{"formula": "Hf6NO", "sg": "R-3, #148", "xc": "r2SCAN", "E_form [eV atom⁻¹]": -1.25}
{"formula": "Ca4Ga6O12S", "sg": "I-43m, #217", "xc": "r2SCAN", "volume [A^3/atom]": 17.3}
{"formula": "NaFeAlH6", "sg": "P312, #149", "case": "(0001) plane strained biaxially by +1.5%, remaining dimensions unchanged", "xc": "B3LYP", "computed E_gap [eV]": 3.45}
{"formula": "Ba2AlO4", "sg": "I4/mmm, #139", "xc": "PBEsol", "incompressibility [GPa]": 100}
{"formula": "BiSF", "sg": "Pnma, #62", "xc": "rev-vdW-DF2", "incompressibility [GPa]": 48}
{"formula": "Pd2BiSbAs2", "sg": "P21, #4", "xc": "PET-OMat-S (machine-learned potential)", "remark": "without LO-TO splitting", "highest Γ-point phonon frequency [cm^-1]": 200}
{"formula": "Fr2Ni2Br3Cl3", "sg": "R-3m, #166", "xc": "r2SCAN", "density ρ [g/cm3]": 5.549, "average nearest-neighbor distance ⟨d_NN⟩ [Å]": 2.773, "lattice parameter along the a axis [Å]": 7.275, "c lattice constant [Å]": 17.81, "average distance from the Ni site to its 6 nearest neighbors [Å]": 2.573}
{"formula": "CaMgPd2Si2", "sg": "P-3m1, #164", "xc": "RPA@PBEsol", "remark": "doubtful: it includes the strain energy of another functional's geometry", "E_form [eV atom⁻¹]": -0.64}
{"formula": "platinum disulphide (PtS2)", "sg": "R-3m, #166", "xc": "HSE06+D3", "computed direct gap E_g,dir [eV]": 2.294}
{"formula": "Ta8Ge", "sg": "I4/mmm, #139", "xc": "AM05", "N(E) within ~0.2 eV of E_F [states/eV per atom]": 0.897}
{"formula": "YInSTe", "sg": "R-3m", "xc": "rev-vdW-DF2", "E_form [eV atom⁻¹]": -1.29}
{"formula": "Zr3GaN", "sg": "Cmcm, #63", "xc": "PBEsol", "N(E) within ~0.2 eV of E_F [states/eV per atom]": 0.607}
{"formula": "C4Cl4S3", "sg": "P-1, #2", "case": "(001) plane strained biaxially by +1.5%", "xc": "r²SCAN+D3(BJ)", "volume [A^3/atom]": 21.2, "experiment": "unstrained C4Cl4S3 (P-1): volume = 21.18 Å³/atom (180 K, diffraction)"}
{"formula": "GeSnC2", "sg": "P3m1", "xc": "TPSS", "remark": "doubtful: it includes the strain energy of another functional's geometry", "E_form [eV atom⁻¹]": 0.73}
{"formula": "Rh6PdPt", "sg": "Cmmm", "xc": "PBEsol", "frequency of the lowest Γ-point optical mode (negative values denote imaginary frequencies) [cm^-1]": 112.6}
{"formula": "Hf2C", "sg": "P-3m1, #164", "xc": "PET-MAD-S 1.6 (machine-learned potential)", "volume [A^3/atom]": 16.2}